First-principles data

langasite-type Sr₃Ga₃TaSi₂O₁₄
functional: r2SCAN0
volume per atom: 13.0 Å³/atom
experiment: volume = 13.15 Å³/atom (diffraction)